Simulation summary

## hexagonal Na3Sb [P63/mmc, no. 194]
B3LYP results
calculated Eg: 1.4 eV
observed: band gap = 1.1 eV (α)

## ErCl3 [C2/m]
HSE06+D3 results
remark: 4f levels left out
calculated Eg: 6.0 eV

## forsterite (Mg2SiO4) [Pnma], on the r2SCAN structure
PBE0 results
calculated Eg: 7.4 eV
observed: band gap = 8.8 eV (forsterite, 298 K, approximate value)

## anosovite-type Ta3N5
r²SCAN results
calculated Eg: 1.6 eV

## Mo3K2O10 [C2/c, no. 15]
r2SCAN0 results
calculated Eg: 6.1 eV

## InBa3S4Cl [I4/mcm, no. 140]
LAK results
calculated Eg: 3.5 eV

## BaLiB9O15 [R-3c, no. 167], single point on the r2SCAN geometry
TASK results
calculated Eg: 8.8 eV

## cubic SnCsCl3, r2SCAN+rVV10 optimized structure
r2SCANh results
calculated Eg: 1.2 eV
observed: optical gap = 2.83 eV (at room temperature, by diffuse reflectance, on a powder)